Calculations on Ir3PtAl4 (space group P4/mmm) with DFT-PBEsol yield a V/N of 14 Å^3/atom.
As measured, SrZnO2 (Pnma) has a volume of 13.90 Å³/atom (diffraction). Calculations on SrZnO2 (space group R-3m) with vdW-DF3-opt1 yield a V/N of 18 Å^3/atom.
With DFT (LDA), we obtain for CuSc2O (space group R3m) a V/N of 14 Å^3/atom.
In the lab, Sr3SiO (Pnma) shows a volume of 25.54 Å³/atom (diffraction). Calculations on cubic inverse perovskite Sr3SiO with DFT-PBEsol yield a V/N of 25 Å^3/atom.
Calculations on ZrMoZn4 (space group F-43m) (+0.5% biaxial strain parallel to (111)) with DFT (LDA) yield a V/N of 14 Å^3/atom.
With DFT-PBEsol, we obtain for TaV4CN4 (space group P3m1) a V/N of 9 Å^3/atom.
Calculations on BeTe (space group P-3m1) with r2SCAN+D3(BJ) yield a V/N of 23 Å^3/atom.
As measured, AgAlS2 (I-42d) has a volume of 20.80 Å³/atom (diffraction). Calculations on chalcopyrite AgAlS2 (space group I-42d) with SevenNet-l3i5 (machine-learned potential) yield a V/N of 22 Å^3/atom.